Compound & Symmetry & Case & Method & Remark & Result & experimental value \\
\hline
CrAgS₂ & No. 160 & -4.5% equibiaxial strain in (0001), other strain components zero & DFT (PBEsol) & - & mean nearest-neighbour distance 2.315 Å; distance from sulfur to the closest atom in its first coordination shell 2.295 Å; first-shell S bond distance (max.) 2.576 Å & - \\
CaCuOS & Pmmm & at 1.5 GPa & DFT (PBE) & - & atomic volume 16.4 Å^3/atom & - \\
ordered Hf₀.₅Zr₀.₅Se₂ & - & nanosheet, isotropic in-plane strain of +1.6% & DFT (r2SCAN) & - & IP 5.98 eV & - \\
Al₂MgN₂F₂ & No. 216 & - & PBE+D3(BJ) & doubtful: it includes the strain energy of another functional's geometry & ΔHf -1.76 eV/atom & - \\
Sn9Si3O16 & C222 & -3% biaxial strain in the (001) plane & PET-MAD-S 1.6 (machine-learned potential) & - & atomic volume 13.6 Å^3/atom & - \\
NbBiLi₂O₆ & No. 146 & - & PET-MAD-S 1.6 (machine-learned potential) & - & GH 83.19 GPa; polycrystalline Young's modulus (Hill) 203.7 GPa; C11 219.4 GPa; C12 56.00 GPa; C13 81.71 GPa; C33 236.0 GPa & - \\
ordered Ta₀.₂₅Nb₀.₇₅N & No. 156 & 6 GPa & DFT (LDA) & - & ΔV/V -1.670 % & - \\
Pt2Mo-type Ni₂V & No. 71 & -1.5% equibiaxial strain in (100), other strain components zero & DFT (PBEsol) & - & average vF 3.511 10⁵ m/s; E_strain 9.191 meV per atom; mean in-plane stress σ∥ (positive = tensile) -9.090 GPa & - \\
CrHoTeO₆ & No. 163 & - & PBE+U & - & atomic volume 12.6 Å^3/atom & - \\
SnTiPb₂O₆ & No. 123 & - & SevenNet-l3i5 (machine-learned potential) & - & lowest zone-center optical phonon frequency (negative if imaginary) -230.7 cm^-1 & - \\
TiHfSrPbO₆ & No. 216 & at the lattice parameters of BaSrHfTiO₆ & DFT (PBE) & - & mean nearest-neighbour distance 2.178 Å; avg. NN distance at the Pb site (12 neighbors) 2.884 Å & - \\
AlCrTiC & No. 164 & +1% (0001) biaxial strain & DFT (PBEsol) & - & DOS within ~0.2 eV of EF 0.468 states/eV per atom & - \\
ordered Hf₀.₂₅Ti₀.₇₅O₂ & No. 8 & -0.5% (100) biaxial strain & GFN1-xTB (tight binding) & doubtful & average electron effective mass 2.89 m0 & - \\
ordered In₀.₅Al₀.₅N & No. 156 & uniaxial [1-100] strain of +2.25%, laterally clamped & PBE+D3(BJ) & - & average electron effective mass 0.14 m0 & - \\
AlGaInP₃ & No. 156 & - & PET-OMat-S (machine-learned potential) & - & atomic volume 22.6 Å^3/atom & - \\
ordered CsSrCl₁.₅Br₁.₅ & No. 115 & - & DFT (PBE) & - & atomic volume 40.7 Å^3/atom & - \\
Na₃Cl₂Br & No. 187 & +3% (0001) biaxial strain & SevenNet-0 (machine-learned potential) & - & atomic volume 26.0 Å^3/atom & - \\
RuCuAl4 & P4/mmm & - & DFT (PBEsol) & - & atomic volume 16.4 Å^3/atom & - \\
Y₂SmO₄Cl & No. 123 & - & DFT (PBEsol) & - & magnetization M 0.62 μ_B/atom & - \\
ordered MgTe₀.₇₅S₀.₂₅ & No. 8 & - & PET-OMat-S+D3(BJ) (machine-learned potential) & - & atomic volume 29.9 Å^3/atom & - \\
TiAl₂SrO₆ & No. 44 & -1% (010) biaxial strain & DFT (PBE) & - & atomic volume 10.4 Å^3/atom & - \\
Ag3CuIn4 & Pmm2 & - & DFT (PBEsol) & - & DOS within ~0.2 eV of EF 0.351 states/eV per atom & - \\
Ir2Ag3Cu11 & P3m1 & - & vdW-DF & doubtful: it includes the strain energy of another functional's geometry & ΔHf 0.23 eV/atom & - \\
In3N2As & Imm2 & +1% biaxial strain in the (001) plane & DFT (PBE) & - & DOS within ~0.2 eV of EF 0.079 states/eV per atom & - \\
Hf₂AlKS₅O & No. 38 & - & mBJ & - & calculated electronic band gap 1.79 eV & - \\
Pd₅Sr & No. 191 & - & MACE-MPA-0 (machine-learned potential) & - & GH 43.49 GPa; polycrystalline Young's modulus (Hill) 113.2 GPa; C11 142.0 GPa; C12 63.26 GPa; C13 68.16 GPa; C33 181.1 GPa & - \\
wurtzite MgO & No. 186 & - & PET-OMAD-S (machine-learned potential) & without LO-TO splitting & highest optical phonon frequency at Γ 525 cm^-1 & MgO (rocksalt, Fm-3m): highest zone-centre phonon = 396 cm⁻¹ (single crystal, 300 K, infrared spectroscopic ellipsometry) \\
ZnMg₂O₃ & No. 71 & +4.5% (001) biaxial strain & DFT (PBEsol) & - & lowest zone-center optical phonon frequency (negative if imaginary) 150.6 cm^-1; average high-frequency dielectric constant 3.955; isotropically averaged refractive index n(λ → ∞) 1.989 & - \\
TaYO₄ & No. 115 & 12 GPa & GW (G₀W₀@PBE) & - & calculated electronic band gap 3.63 eV & TaYO4 (P2/c): optical gap = 5.1 eV (at an unstated temperature, from absorption and luminescence, on a powder) \\
PbSe & - & nanosheet, +0.5% in-plane uniaxial strain perpendicular to the shortest lattice vector & rVV10 & - & CBM depth below vacuum 3.46 eV & - \\
Ge2SSe & - & sheet & DFT (r2SCAN) & - & IP 4.86 eV & - \\
ordered Sn₀.₂₅Ge₀.₂₅Si₀.₅O₂ & No. 5 & - & revPBE & - & calculated electronic band gap 3.31 eV & - \\